formula & symmetry & system & expt. & method & result \\
\hline
c-boron nitride & - & (001)-plane biaxial strain: -1% & unstrained BN (F-43m): volume 5.91 Å³/atom (diffraction) & CHGNet 0.3.0 (machine-learned potential) & mean atomic volume 6 Å³/atom \\
ordered NaCl$_{0.6}$I$_{0.4}$ & No. 12 & (001) plane strained biaxially by +1%, remaining dimensions unchanged & - & HSE06@PBE & calculated smallest valence-to-conduction band gap at the same k-point 4.405 eV \\
ordered Ge$_{2.5}$Si$_{0.5}$N$_4$ & No. 6 & - & - & HSE06@PBE & calculated band gap 3.7 eV \\
CuFe$_5$Pt$_2$ & No. 65 & - & - & MACE-MPA-0 (machine-learned potential) & lowest optical phonon frequency at Γ (imaginary shown as negative) 76.61 1/cm \\